First-principles data

W₆Mn₇ [R3̄m] | DFT (r2SCAN) | max. atomic-sphere spin moment ms: 2.64 Bohr magnetons
Hf₂FeRu [P4/mmm] | DFT (r2SCAN) | max. atomic-sphere spin moment ms: 1.17 Bohr magnetons
TaV₂Ga [P4/mmm] | DFT (r2SCAN) | max. atomic-sphere spin moment ms: 1.80 Bohr magnetons
CaLaCuGaO₅ [Cm] | r2SCAN+U | max. atomic-sphere spin moment ms: 0.60 Bohr magnetons | average spin splitting within 1 eV below the valence band maximum: 0.008 eV | splitting between spin-up and spin-down bands averaged over the bottom 1 eV of empty states: 0.001 eV | energy of the most stable non-altermagnetic spin configuration with respect to the most stable altermagnetic one: 0.1 meV per magnetic atom
SrBiCoRuO₆ [Pc] | r2SCAN+U | max. atomic-sphere spin moment ms: 2.59 Bohr magnetons | average spin splitting within 1 eV below the valence band maximum: 0.027 eV | splitting between spin-up and spin-down bands averaged over the bottom 1 eV of empty states: 0.016 eV | energy of the most stable non-altermagnetic spin configuration with respect to the most stable altermagnetic one: 5.9 meV per magnetic atom
Ni₄Rh₃Ir₄ [Immm] | DFT (r2SCAN) | max. atomic-sphere spin moment ms: 0.40 Bohr magnetons
AuCr2HS4 [P-6m2] | DFT (r2SCAN) | max. atomic-sphere spin moment ms: 2.75 Bohr magnetons | average spin splitting within 1 eV below the valence band maximum: 0.010 eV | splitting between spin-up and spin-down bands averaged over the bottom 1 eV of empty states: 0.028 eV | energy of the most stable non-altermagnetic spin configuration with respect to the most stable altermagnetic one: 2.7 meV per magnetic atom
EuLu₂O₄ [Pnma] | DFT (r2SCAN) | max. atomic-sphere spin moment ms: 6.72 Bohr magnetons | energy of the most stable non-altermagnetic spin configuration with respect to the most stable altermagnetic one: -1.2 meV per magnetic atom
RhSi₆₄ [P4̄3m] | DFT (r2SCAN) | max. atomic-sphere spin moment ms: 0.36 Bohr magnetons
Cs2HgTaBr6 [Pmmn] | r2SCAN+rVV10 | max. atomic-sphere spin moment ms: 0.60 Bohr magnetons
Na2CePuTe4 [P2/m] | r2SCAN+rVV10 | max. atomic-sphere spin moment ms: 4.97 Bohr magnetons
FeGa(BO₃)₂ [R3̄] | r2SCAN+U | max. atomic-sphere spin moment ms: 4.09 Bohr magnetons
MnGe₂Cl₆ [C2/m] | r2SCAN+U+rVV10 | max. atomic-sphere spin moment ms: 4.43 Bohr magnetons
ZrFe₆Ge₆ [P6/mmm] | DFT (r2SCAN) | max. atomic-sphere spin moment ms: 2.54 Bohr magnetons | energy of the most stable non-altermagnetic spin configuration with respect to the most stable altermagnetic one: -300 meV per magnetic atom; vs observed: ordered moment = 1.96 μB (for Fe, 2 K, powder neutron diffraction)
CaNi2Pt3 [P6/mmm] | DFT (r2SCAN) | max. atomic-sphere spin moment ms: 0.50 Bohr magnetons
RbNa₂ZrF₈ [P2/m] | DFT (r2SCAN) | max. atomic-sphere spin moment ms: 0.48 Bohr magnetons
MgTi₂O₄ [P2₁] | r2SCAN+U | max. atomic-sphere spin moment ms: 0.65 Bohr magnetons | energy of the most stable non-altermagnetic spin configuration with respect to the most stable altermagnetic one: -66 meV per magnetic atom
Cu₂PuO₂(PO₄)₂ [C2/m] | r2SCAN+U | max. atomic-sphere spin moment ms: 1.67 Bohr magnetons
Zr3Fe3GaGe2 [P-62m] | DFT (r2SCAN) | max. atomic-sphere spin moment ms: 2.80 Bohr magnetons
Ti₆PtZn₅ [Cmmm] | DFT (r2SCAN) | max. atomic-sphere spin moment ms: 0.72 Bohr magnetons | energy of the most stable non-altermagnetic spin configuration with respect to the most stable altermagnetic one: -57 meV per magnetic atom
SrLaCu2O5 [P4/mmm] | DFT (r2SCAN) | max. atomic-sphere spin moment ms: 0.63 Bohr magnetons
SrVF₅ [P2₁/c] | r2SCAN+U | max. atomic-sphere spin moment ms: 1.51 Bohr magnetons | energy of the most stable non-altermagnetic spin configuration with respect to the most stable altermagnetic one: 0.0 meV per magnetic atom
Sc₄CuIn₃ [P4/mmm] | DFT (r2SCAN) | max. atomic-sphere spin moment ms: 0.37 Bohr magnetons
BeNiPdO₄ [Imma] | r2SCAN+U | max. atomic-sphere spin moment ms: 1.68 Bohr magnetons | energy of the most stable non-altermagnetic spin configuration with respect to the most stable altermagnetic one: -12 meV per magnetic atom
Ca2(O2)Br3 [C2/m] | r2SCAN+rVV10 | max. atomic-sphere spin moment ms: 0.32 Bohr magnetons
LaCr(AsO4)2 [P-3m1] | r2SCAN+U | max. atomic-sphere spin moment ms: 2.42 Bohr magnetons
Ta2FePt6 [C2/m] | DFT (r2SCAN) | max. atomic-sphere spin moment ms: 2.76 Bohr magnetons
CrTi3Se8 [R-3m] | r2SCAN+rVV10 | max. atomic-sphere spin moment ms: 2.71 Bohr magnetons
Ag₅Pd₂F₁₂ [P1̄] | DFT (r2SCAN) | max. atomic-sphere spin moment ms: 0.64 Bohr magnetons
Li₆FeBr₈ [I4/mmm] | r2SCAN+U | max. atomic-sphere spin moment ms: 3.65 Bohr magnetons
SrTiOsO6 [C2] | DFT (r2SCAN) | max. atomic-sphere spin moment ms: 0.80 Bohr magnetons
iron tungstate (FeWO₄) [Cmmm] | r2SCAN+U | max. atomic-sphere spin moment ms: 4.00 Bohr magnetons; vs observed: FeWO4 (P2/c): ordered moment = 4.75 μB (for Fe, 30 K, neutron powder diffraction)